Computed values

When cubic HgI2 (Pa-3, cubic) is calculated with hybrid DFT (HSE06), the calculated Eg^dir is 2.78 eV. Experiment gives HgI2 (tetragonal, P42/nmc) a band gap of 2.13 eV (298 K).

When monoclinic IrNiK2O6 (C2/m, monoclinic) is calculated with r2SCAN+U, the calculated Eg^dir is 0.98 eV.

We ran hybrid DFT (HSE06) on orthorhombic AlCa3As3 (Pnma, orthorhombic) and found that its calculated Eg^dir is 1.33 eV.

We ran PBE0 on PbFCl-type BaBrF and found that its calculated Eg^dir is 6.80 eV, its crystallographic density Dx is 5.10 g/cm^3 and its signed distance to the hull of all other phases (positive above) is -49 meV per atom. In the lab, BaBrF (P4/nmm) shows a band gap of 8.3 eV (excitation spectrum threshold) and a density of 4.96 g/cm³ (291 K).

We ran DFT (r2SCAN) on GdAuSn (F-43m) and found that its calculated Eg^dir is 0.70 eV.

When zavaritskite (BiOF) is calculated with hybrid DFT (HSE06), the calculated Eg^dir is 4.51 eV. As measured, it has a band gap of 3.4 eV.

When trigonal AlLiH4 (P3121, trigonal) is calculated with hybrid DFT (HSE06), the calculated Eg^dir is 6.77 eV.

When tetragonal PbSe (I41/a, tetragonal) is calculated with hybrid DFT (HSE06), the calculated Eg^dir is 1.56 eV. In experiments on PbSe (rocksalt, Fm-3m), the smallest direct gap is 0.29 eV (300 K, direct).

When K2Y2ZnO5 (P3m1) is calculated with hybrid DFT (HSE06), the calculated Eg^dir is 4.08 eV, the crystallographic density Dx is 4.38 g/cm^3 and the signed distance to the hull of all other phases (positive above) is 22 meV per atom.

When orthorhombic NaKS (Fddd, orthorhombic) is calculated with HSEsol, the calculated Eg^dir is 3.36 eV and the crystallographic density Dx is 1.88 g/cm^3.

When cubic double perovskite BiNaRb2F6 is calculated with hybrid DFT (HSE06), the calculated Eg^dir is 6.50 eV.

We ran hybrid DFT (HSE06) on tetragonal Sc2CaON2 (I4/mmm, tetragonal) and found that its calculated Eg^dir is 1.64 eV.

We ran HSEsol on orthorhombic CuPS3 (C2221, orthorhombic) and found that its calculated Eg^dir is 2.43 eV, its crystallographic density Dx is 3.26 g/cm^3 and its signed distance to the hull of all other phases (positive above) is -6 meV per atom. In experiments on CuPS3 (P42/mnm), the band gap is 2.2 eV (298 K, UV-vis diffuse reflectance).

When GeSi (R-3m) is calculated with hybrid DFT (HSE06), the calculated Eg^dir is 1.19 eV.

We ran hybrid DFT (HSE06) on rhombohedral TlRbF2 (R-3m, rhombohedral) and found that its calculated Eg^dir is 4.89 eV.

When trigonal W2CCl2 (P-3m1, trigonal) is calculated with hybrid DFT (HSE06), the calculated Eg^dir is 1.13 eV.

When tetragonal CdHgF4 (I41/amd, tetragonal) is calculated with hybrid DFT (HSE06), the calculated Eg^dir is 3.63 eV and the crystallographic density Dx is 7.80 g/cm^3.

When rhombohedral Mo2Li6O9 (R-3m, rhombohedral) is calculated with DFT (r2SCAN), the calculated Eg^dir is 2.92 eV.

When monoclinic Al2Mg2Se5 (P21, monoclinic) is calculated with hybrid DFT (HSE06), the calculated Eg^dir is 3.64 eV.

We ran DFT (r2SCAN) on tetragonal AlCaBO4 (I-4, tetragonal) and found that its calculated Eg^dir is 5.91 eV.

We ran DFT (r2SCAN) on monoclinic FeNiNa2O4 (P2/c, monoclinic) and found that its calculated Eg^dir is 0.52 eV.

We ran hybrid DFT (HSE06) on orthorhombic AgCsO2 (Cmcm, orthorhombic) and found that its calculated Eg^dir is 3.07 eV.

We ran hybrid DFT (HSE06) on monoclinic AlIn3H2Te4 (P2/m, monoclinic) and found that its calculated Eg^dir is 2.31 eV.

We ran hybrid DFT (HSE06) on tetragonal TiBrF3 (P4/mmm, tetragonal) and found that its calculated Eg^dir is 1.04 eV.